Calculated properties

## K2FCl (P4/mmm)
MS2 results
remark: doubtful: it includes the strain energy of another functional's geometry
enthalpy of formation: -2.27 eV atom⁻¹

## Hf₂Nb₃N₅ (R-3m)
DFT-PBEsol results
remark: doubtful
density of states within about 0.2 eV of the Fermi energy: 0.437 states/eV per atom

## AuGaGeSe₄ (I-4)
DFT-PBE results
reciprocal of the direction-averaged inverse hole effective mass: 0.192 mₑ
shear modulus (VRH average): 18.53 GPa
Hill-averaged Young's modulus: 46.73 GPa
C11: 47.51 GPa
C12: 21.88 GPa

## NiAl (P-3m1)
DFT-PBEsol results
cell volume per atom: 12.6 A^3/atom
experiment: NiAl (Pm-3m): volume = 11.96 Å³/atom (diffraction)

## YInN2 (Cm)
DFT-PBE results
electron effective mass: 0.16 mₑ

## PbSe (Fm-3m), in the unit cell of PbS
DFT-PBEsol results
shear modulus (VRH average): 36.18 GPa
Hill-averaged Young's modulus: 94.64 GPa
C11: 213.3 GPa
C12: 16.57 GPa
C44: 15.66 GPa
Poisson's ratio (Voigt–Reuss–Hill average): 0.308
experiment: unstrained PbSe (Fm-3m): shear modulus = 26.2 GPa (isotropic average of measured elastic constants), Young's modulus = 65.2 GPa (300 K, ultrasonic pulse-echo), C11 = 123.7 GPa (300 K), C12 = 19.3 GPa (300 K), C44 = 15.9 GPa (300 K), Poisson's ratio = 0.29 (300 K, from measured sound speeds, ultrasonic pulse-echo)

## In₂PAs (P-4m2), at 2 gigapascals
GW (G0W0@PBE) results
calculated electronic band gap: 0.79 eV

## LiFeS₂ (C2/m)
DFT-PBEsol results
remark: not the ground state
cell volume per atom: 14.0 A^3/atom

## WMoN₂ (P-3m1), -0.5% [0001] uniaxial strain
DFT-PBEsol results
lattice parameter a: 2.834 angstrom
lattice parameter c: 5.673 angstrom
theoretical density: 12.95 g/cm3
avg. NN distance rNN: 2.163 angstrom
min. W–1NN distance: 2.162 angstrom
d_max from W to its first coordination shell: 2.162 angstrom

## In₆Ga₂Se₅S₃ (P3m1), -1.5% [1-100] uniaxial strain
HSE06@PBE results
calculated electronic band gap: 1.20 eV

## KMgP (P4/nmm), ε_biax = -4.5% in the (110) plane, all other strains zero
PET-OMat-S+D3(BJ) (machine-learned potential) results
elastic strain energy: 30.86 meV/atom
⟨σ∥⟩ (tension positive): -5.200 GPa

## PtNi₃Si₄ (R3)
DFT (LDA) results
density of states within about 0.2 eV of the Fermi energy: 0.370 states/eV per atom

## Cs4Ni3ZnF12 (R-3m)
PBE+U results
enthalpy of formation: -2.66 eV atom⁻¹

## SnSiO4 (P-3m1)
optB88-vdW results
enthalpy of formation: -1.70 eV atom⁻¹

## FePd (R-3m)
revTPSS results
density of states within about 0.2 eV of the Fermi energy: 0.928 states/eV per atom
average electron speed at the Fermi level: 3.722 10⁵ m/s
degree of spin polarisation around EF: -69.25 %
maximum local spin moment: 2.981 μ_B
experiment: FePd (P4/mmm): ordered moment = 3.01 μB (for Fe, extrapolated from room temperature to 0 K, by neutron diffraction)

## Sr2CaHf2O7 (I4mm), at 3 GPa
DFT-r2SCAN results
electron effective mass: 0.52 mₑ

## Pb₂ZrNbO₆ (P4/mmm), +3.6% shear deformation between [110] and [001]
DFT-PBE results
remark: doubtful: the cells may differ in a second way, such as a distortion that only some of them made, so their differences needn't come from the stated change
density of states within about 0.2 eV of the Fermi energy: 0.310 states/eV per atom

## CaSrSn₂O₆ (Fm-3m)
PW91 results
cell volume per atom: 13.7 A^3/atom

## VO2 (Pnma)
MACE-MPA-0 (machine-learned potential) results
remark: doubtful: it relaxed to a cell whose proportions differ from the given one's by over 8%
cell volume per atom: 16.6 A^3/atom
experiment: VO2 (P21/c): volume = 9.79 Å³/atom (diffraction)

## InAlPAs (Pmm2)
DFT-PBEsol results
enthalpy of formation: -0.34 eV atom⁻¹

## Ga3AlO6 (R-3)
MACE-MPA-0 (machine-learned potential) results
total energy with respect to the R3-ordered phase: 4.075 meV/atom

## CrTi₃MoN₅ (I4mm)
DFT-HSE06 results
remark: not the ground state
magnetization M: 0.28 μ_B/atom

## W₂MoSi₆ (C222), -2% biaxial strain parallel to (010)
PET-OMAD-S (machine-learned potential) results
cell volume per atom: 12.9 A^3/atom

## NiO (P4₂/mmc), -2% [100] uniaxial strain
DFT-HSE06 results
calculated electronic band gap: 2.23 eV
experiment: unstrained NiO (Fm-3m): optical gap = 3.8 eV (at an unstated temperature, by optical reflectance)